Calculations on K2InNpO6 [#225] with HSE06 yield a calculated Eg^dir of 2.88 eV, a calculated electronic band gap Eg with SOC included of 2.43 eV and a calculated Eg^dir (with SOC) of 2.46 eV.
Calculations on InSn3Cl7 [#12] with HSE06 yield a calculated Eg^dir of 3.44 eV, a calculated electronic band gap Eg with SOC included of 3.10 eV and a calculated Eg^dir (with SOC) of 3.41 eV.
Calculations on K3NaU3S8 [#166] with HSE06 yield a calculated Eg^dir of 2.47 eV.
With HSE06, we obtain for BiFeCr2O8 [C2/m] a calculated Eg^dir of 1.73 eV and a calculated electronic band gap Eg with SOC included of 1.61 eV.
Calculations on CeSe2Cl2 [#12] with HSE06 yield a calculated Eg^dir of 1.33 eV and a calculated electronic band gap Eg with SOC included of 1.18 eV.
With HSE06, we obtain for TlSe-type TlInS2 a calculated Eg^dir of 1.40 eV, a calculated electronic band gap Eg with SOC included of 1.18 eV and a calculated Eg^dir (with SOC) of 1.18 eV. As measured, TlInS2 (layered, C2/c) has a smallest direct gap of 2.58 eV (10 K, absorption and reflection spectroscopy) and a band gap of 2.28 eV (fundamental absorption edge).
Calculations on Y2BrCl2 [#12] with HSE06 yield a calculated Eg^dir of 1.31 eV and a calculated electronic band gap Eg with SOC included of 1.20 eV.
Calculations on Ce2O3 [#206] with HSE06 yield a calculated Eg^dir of 2.40 eV. When Ce2O3 (P-3m1) is measured, the band gap is 2.4 eV (optical measurement).